Task: estimate the HSE06@PBE result for the Al_Ga defect in indium gallium selenide InGaSe2 in P-6m2 (1 out of 8).
Answer: calculated maximum gap around the Fermi energy 1.141 eV and calculated gap between the highest occupied and lowest unoccupied levels 1.141 eV

Q: What does GGA-PBEsol give for a neutral Ga vacancy (site 4 of 5) in Ga5PAs4 in Cm (30-atom cell)?
A: The calculated maximum gap around the Fermi energy is 0.269 eV and the calculated gap between the highest occupied and lowest unoccupied levels is 0.000 eV.
In experiments on undoped GaP0.2As0.8 (alloy, F-43m), the band gap is 1.65 eV (300 K, direct, electroreflectance).

Task: estimate the HSE result for cubic perovskite cesium cadmium bromide in Pm-3m.
Answer: calculated maximum gap around the Fermi energy 1.911 eV and calculated gap between the highest occupied and lowest unoccupied levels 1.911 eV
In the lab, CsCdBr3 (P63/mmc) shows an optical gap of 4.1 eV (experimental value quoted from earlier work).

Q: What does GGA-PBE give for MgZn4SSe4 in R3m?
A: The calculated maximum gap around the Fermi energy is 1.495 eV and the calculated gap between the highest occupied and lowest unoccupied levels is 1.495 eV.

Q: What does HSE give for FeSi-type OsSi in P213?
A: The calculated maximum gap around the Fermi energy is 1.248 eV and the calculated gap between the highest occupied and lowest unoccupied levels is 1.248 eV.
When it is measured, the band gap is 0.34 eV (cubic).

Q: What does HSE06@PBE give for Sn2SSe3 in Pm?
A: The calculated maximum gap around the Fermi energy is 1.130 eV and the calculated gap between the highest occupied and lowest unoccupied levels is 1.130 eV.

Q: What does HSEsol give for WMoSe2Te2 in P3m1?
A: The calculated maximum gap around the Fermi energy is 0.951 eV and the calculated gap between the highest occupied and lowest unoccupied levels is 0.951 eV.

Task: estimate the optB88-vdW result for the Ta_W defect in lead tungsten oxide Pb2WO5 in C2/m (1 out of 4).
Answer: calculated maximum gap around the Fermi energy 2.990 eV and calculated gap between the highest occupied and lowest unoccupied levels 0.000 eV
As measured, undoped Pb2WO5 (C2/m) has a band gap of 3.9 eV (powder, UV/Vis reflectance absorption edge).

Q: What does HSE06@PBE give for the V_O⁰ defect (next to 2 Al, 1 In and 1 Mg) in magnesium indium aluminum oxide MgInAlO4 in Imma (cell size N_atoms = 28)?
A: The calculated maximum gap around the Fermi energy is 2.946 eV and the calculated gap between the highest occupied and lowest unoccupied levels is 2.946 eV.

Q: What does HSE give for the Li_i⁰ defect in copper aluminum titanium oxide CuAlTi2O6 in R3 (cell size N_atoms = 40)?
A: The calculated maximum gap around the Fermi energy is 1.190 eV, the calculated gap between the highest occupied and lowest unoccupied levels is 0.622 eV, the net spin magnetisation per cell is 1 μ_B and the maximum site-projected spin moment is 0.510 μ_B.

Task: estimate the HSE result for MgScAlO4 in R3m.
Answer: calculated maximum gap around the Fermi energy 5.905 eV and calculated gap between the highest occupied and lowest unoccupied levels 5.905 eV

Task: estimate the LDA result for the B_i⁰ defect in c-boron phosphide (cell size N_atoms = 54).
Answer: calculated maximum gap around the Fermi energy 0.804 eV and calculated gap between the highest occupied and lowest unoccupied levels 0.000 eV
Experiment gives undoped BP (zinc blende, F-43m) a band gap of 2.0 eV.

Task: estimate the GGA-PBEsol result for the scandium aluminum nitride Sc4Al3N7 in R-3m.
Answer: calculated maximum gap around the Fermi energy 0.331 eV and calculated gap between the highest occupied and lowest unoccupied levels 0.331 eV

Q: What does HSE03 give for the P_Se defect in a sheet of molybdenum diselenide (x_P = 7.14%)?
A: The calculated maximum gap around the Fermi energy is 1.312 eV, the calculated gap between the highest occupied and lowest unoccupied levels is 0.426 eV, the net spin magnetisation per cell is 1 μ_B and the maximum site-projected spin moment is 0.220 μ_B.

Q: What does LDA give for the hafnium zirconium oxide HfZr4O10 in I4/mmm?
A: The calculated maximum gap around the Fermi energy is 3.323 eV and the calculated gap between the highest occupied and lowest unoccupied levels is 3.323 eV.

Q: What does GGA-PBEsol give for α-germanium nitride?
A: The calculated maximum gap around the Fermi energy is 2.218 eV and the calculated gap between the highest occupied and lowest unoccupied levels is 2.218 eV.

Q: What does LDA give for the indium aluminum nitride InAl7N8 in P3m1?
A: The calculated maximum gap around the Fermi energy is 1.531 eV and the calculated gap between the highest occupied and lowest unoccupied levels is 1.531 eV.

Q: What does HSE give for Ga3PAs2 in Cm?
A: The calculated maximum gap around the Fermi energy is 1.587 eV and the calculated gap between the highest occupied and lowest unoccupied levels is 1.587 eV.

Task: estimate the GGA-PBE result for P substituting for O (next to 2 Al and 2 Sc) in ScAlO3 in R32 (1 in 24).
Answer: calculated maximum gap around the Fermi energy 1.744 eV and calculated gap between the highest occupied and lowest unoccupied levels 0.691 eV

Task: estimate the r²SCAN result for SnSiO4 in P2.
Answer: calculated maximum gap around the Fermi energy 2.837 eV and calculated gap between the highest occupied and lowest unoccupied levels 2.837 eV

Task: estimate the HSE06@PBE result for a neutral Si vacancy (4-fold site) in γ-Si3N4 in Fd-3m (28-atom cell).
Answer: calculated maximum gap around the Fermi energy 1.897 eV and calculated gap between the highest occupied and lowest unoccupied levels 1.862 eV
In the lab, undoped Si3N4 (Fd-3m) shows a band gap of 5.05 eV.

Task: estimate the PBEsol+D3(BJ) result for the Ga_Zn defect (site 4 of 5) in magnesium zinc sulfide MgZn5S6 in P3m1 (x_Ga = 20%).
Answer: calculated maximum gap around the Fermi energy 1.198 eV and calculated gap between the highest occupied and lowest unoccupied levels 0.000 eV

Task: estimate the mBJ result for Ga substituting for Zn (site 2 of 2) in CdZn3S2Te2 in Cmm2 (under -2% of biaxial strain in the (010) plane ({100} on the underlying tetragonal axes), 16.7% Ga).
Answer: calculated maximum gap around the Fermi energy 1.123 eV and calculated gap between the highest occupied and lowest unoccupied levels 0.000 eV

Task: estimate the r²SCAN result for the V_O⁰ defect in gallium scandium oxide GaSc3O6 in R-3 (cell size N_atoms = 40).
Answer: calculated maximum gap around the Fermi energy 2.943 eV and calculated gap between the highest occupied and lowest unoccupied levels 2.943 eV

Q: What does HSE06@PBE give for a freestanding sheet of Ga8Se5S3?
A: The calculated maximum gap around the Fermi energy is 3.113 eV and the calculated gap between the highest occupied and lowest unoccupied levels is 3.113 eV.

Task: estimate the GGA-PBEsol result for the Al_As⁰ defect in Al2PAs in R3m (+1.2% biaxial strain in the (0001) plane (cubic {111}), 28-atom supercell).
Answer: calculated maximum gap around the Fermi energy 0.470 eV and calculated gap between the highest occupied and lowest unoccupied levels 0.000 eV

Task: estimate the rev-vdW-DF2+U result for the As_S defect (site 4 of 4) in KCrP2S7 in C2 (x_As = 14.3%) (remark: doubtful).
Answer: calculated maximum gap around the Fermi energy 0.720 eV

Q: What does r²SCAN give for the Bi_S defect in mercury sulfide in P3221 (1 out of 12) (remark: doubtful)?
A: The calculated maximum gap around the Fermi energy is 0.667 eV.
When undoped HgS (cinnabar (alpha), P3121) is measured, the band gap is 2.1 eV (direct).

Task: estimate the WC result for the V_Hf⁰ defect in hafnia in Pca21 (cell size N_atoms = 24).
Answer: calculated maximum gap around the Fermi energy 3.701 eV and calculated gap between the highest occupied and lowest unoccupied levels 0.000 eV
When undoped HfO2 (amorphous) is measured, the band gap is 5.7 eV (electron energy loss spectroscopy).

Task: estimate the GGA-PBEsol result for the V_Ge⁰ defect in Ge3Si3N8 in R3 (cell size N_atoms = 28).
Answer: calculated maximum gap around the Fermi energy 2.240 eV and calculated gap between the highest occupied and lowest unoccupied levels 0.000 eV

Task: estimate the r2SCANh result for N substituting for O (next to 1 W) in tetragonal WO3 in P4/ncc (8.33% N) (remark: doubtful).
Answer: calculated maximum gap around the Fermi energy 0.670 eV
Experiment gives undoped WO3 (P21/c) a band gap of 2.6 eV.

Task: estimate the r²SCAN result for digallium pentatelluride in I4/m.
Answer: calculated maximum gap around the Fermi energy 1.288 eV and calculated gap between the highest occupied and lowest unoccupied levels 1.288 eV
Measurements on Ga2Te5 (I4/m) find a smallest direct gap of 1.36 eV (film, optical absorption corrected for scattering).